| crystal | symmetry | system | method | remark | result | lab value |
|---|---|---|---|---|---|---|
| ordered Mg0.25Zn0.75S | P-43m, #215 | biaxial ε_∥ = -1.5%, (001) plane | PET-MAD-S 1.6 (machine-learned potential) | - | average volume per atom 20.1 Å3/atom | - |
| cubic antiperovskite Na3TeH | - | - | HSE | - | calculated electronic band gap 3.53 eV | - |
| La2YCd | P4/mmm, #123 | - | HSE | - | average volume per atom 32.2 Å3/atom | - |
| Ag3ZnAl6 | P-3m1 | - | TM | - | calculated electronic band gap 0.00 eV | - |
| zirconium disulfide | R-3m, #166 | - | HISS | - | calculated electronic band gap 2.04 eV | ZrS2 (1T, P-3m1): band gap = 1.7 eV |
| TiAgGa2 | P4/mmm, #123 | - | RPA@r2SCAN | - | ΔH_f -0.29 eV atom⁻¹ | - |
| YAgSe2 | C2/m, #12 | biaxial ε_∥ = -0.5%, (010) plane | LAK | - | calculated E_g^dir 2.289 eV | - |
| La4AlGa3 | Cm | -2% biaxial strain in the (001) plane | CHGNet 0.3.0 (machine-learned potential) | doubtful: it relaxed to a cell whose proportions differ from the given one's by over 8%; without LO-TO splitting | maximum zone-center phonon frequency (no LO-TO splitting) 204 cm-1 | - |
| TiNi | P4/nmm | - | HSE | - | calculated electronic band gap 0.00 eV | TiNi (phase not stated): band gap = 0 eV (metallic, no gap) |
| MgTiCuZn | F-43m, #216 | biaxial ε_∥ = +2%, (110) plane | GGA-PBEsol | - | average volume per atom 15.3 Å3/atom | - |
| VIr2Rh | P4/mmm, #123 | biaxial ε_∥ = +2%, (110) plane | HSE | - | average volume per atom 13.9 Å3/atom | - |
| CsCO3 | R-3c, #167 | - | SevenNet-0 (machine-learned potential) | - | ΔH_f -1.48 eV atom⁻¹ | - |
| Sr2Cr3As2O2 | I-4m2, #119 | P = 8 GPa | HSE | - | calculated electronic band gap 0.00 eV | - |
| MgZn2SSe2 | Cmc21, #36 | - | GGA-PBEsol | - | ΔH_f -0.90 eV atom⁻¹ | - |
| V4W | R-3m, #166 | P = 12 GPa | PET-OMAD-S (machine-learned potential) | - | lowest q = 0 optical phonon frequency ν_opt (minus sign if imaginary) 160.0 cm-1 | - |
| ordered Ca0.8Ba0.2Te | I4/mmm, #139 | - | HSE | - | calculated electronic band gap 2.20 eV | - |
| ordered Ga0.25Al0.75Sb0.75As0.25 | Pmm2, #25 | biaxial ε_∥ = -1.5%, (100) plane | HSE | without LO-TO splitting | maximum zone-center phonon frequency (no LO-TO splitting) 358 cm-1 | - |
| SrSi4O9 | C2, #5 | - | GGA-PBEsol | - | low-frequency dielectric constant 9.4 | - |
| Pd5SnSe2 | I4/mmm, #139 | biaxial ε_∥ = +1.5%, (001) plane | rVV10 | without LO-TO splitting | maximum zone-center phonon frequency (no LO-TO splitting) 199 cm-1 | - |
| CaTi2O5 | Pmmn | - | GGA-PBEsol | - | average volume per atom 12.7 Å3/atom | - |
| SrLaO4 | Cm | +2.25% biaxial strain in the (100) plane | SOGGA | - | average volume per atom 16.0 Å3/atom | - |
| Sc2Hf3N4 | P-3m1, #164 | - | GGA-PBEsol | - | Voigt–Reuss–Hill shear modulus 119.4 GPa; aggregate Young's modulus Y (VRH) 301.3 GPa; c11 418.1 GPa; c12 93.95 GPa; c13 117.5 GPa; c33 401.3 GPa | - |
| AlBN2 | Pmc21, #26 | under biaxial strain of -3.6% in the (100) plane, other dimensions fixed | RS-DDH | - | calculated E_g^dir 6.648 eV | - |
| Na2NiPd2Se4 | Fmmm, #69 | - | HSE | - | ΔH_f -0.75 eV atom⁻¹ | - |